{"compound": "Al6As3Sb2P", "space_group": "Cm", "method": "B3LYP", "remark": "doubtful: it includes the strain energy of another functional's geometry", "ΔE_mix vs. R3m Al2AsSb and R3m Al2AsP [meV per atom]": 2.983}
{"compound": "ordered In0.5Ga0.25Al0.25As", "space_group": "R3m, no. 160", "system": "neutral Al_As defect (next to 1 Ga and 3 In), supercell of 32 atoms", "method": "r2SCAN meta-GGA", "remark": "doubtful", "net spin magnetisation per cell [μB]": 0.213, "maximum local spin moment [μB]": 0.015}
{"compound": "diamond-cubic Ge", "space_group": "Fd-3m", "method": "DFT (PBE)", "lattice constant a [Å]": 5.757, "ρ_calc [g/cc]": 5.056, "average nearest-neighbor distance [Å]": 2.493, "average distance between Ge and its 4 nearest neighbours [Å]": 2.493, "experiment": "a = 5.66 Å, density = 5.323 g/cm³ (cubic, 298 K)"}
{"compound": "Mn2Fe4CoNi", "space_group": "P4mm", "method": "MEAM (force field)", "remark": "doubtful: it relaxed to a cell whose proportions differ from the given one's by over 8%", "ΔE_mix vs. P4mm MnFe2Co and P4mm MnFe2Ni [meV per atom]": 1.338}
{"compound": "(100)-oriented Te2Se surface", "space_group": "C2, no. 5", "system": "t_film = 7.2 Å", "method": "HSE03", "calculated smallest valence-to-conduction band gap at the same k-point [eV]": 1.199}
{"compound": "Hf3ZrSe8", "space_group": "C2/m", "system": "sheet, 2 layers", "method": "PBE0@PBE", "calculated energy band gap [eV]": 2.0}
{"compound": "WZ AlAs", "system": "neutral Al_i defect, As-rich case, periodic cell with 36 atoms", "method": "DFT (PBEsol)", "formation enthalpy [eV]": 3.6}
{"compound": "ZrGeO4", "space_group": "I41/a", "method": "DFT (PBE)", "remark": "doubtful: it includes the strain energy of another functional's geometry", "heat of formation [eV per atom]": -2.6}